According to B3LYP, antifluorite Mg2Sn [Fm-3m] has a theoretical least direct gap of 2.31 eV. Experiment gives it a smallest direct gap of 1.2 eV.

At the PET-OMat (a learned potential that was trained on PBE), at its own relaxed structure and not DFT's level, CoSn-type RhPb shows a formation energy of -0.1 eV per atom. When it is measured, the formation enthalpy is -33 kJ/mol (high-temperature direct synthesis calorimetry).